DFT results

rVV10 gives alpha-WB (I41/amd) an E_f of -0.30 eV/atom. In experiments on WB (I41/amd), the formation enthalpy is -63 kJ/mol (α, tetragonal Bg α-MoB-type, 298 K).

r2SCANh gives chalcopyrite CdSnP2 (I-42d) an E_f of -0.19 eV/atom. In experiments on it, the formation enthalpy is -89.8 kJ/mol.

r2SCAN0 predicts that PbFCl-type LaOCl has an E_f of -3.60 eV/atom. As measured, LaOCl (P4/nmm) has a formation enthalpy of -1005 kJ/mol, or -3.471 eV/atom (powder, 298 K, LaCl3 hydrolysis equilibrium with La solution calorimetry).

vdW-DF2 predicts that Heusler Ni2MnIn has an E_f of -0.01 eV/atom. In experiments on Ni2MnIn (Fm-3m), the formation enthalpy is -97.99 kJ/mol (298 K, direct reaction calorimetry).